Simulation summary

[PBEsol] Ga4InN5 (Cm, monoclinic), under 6 GPa: theoretical smallest direct gap = 1.174 eV [lab value: Ga4InN5 (alloy, P63mc): band gap = 2.58 eV (film, 51 nm, band-edge photoluminescence peak)]
[HSE06] pyrite-type platinum pernitride, biaxially strained by -1.6% in the (001) plane: electron effective mass = 0.57 m_e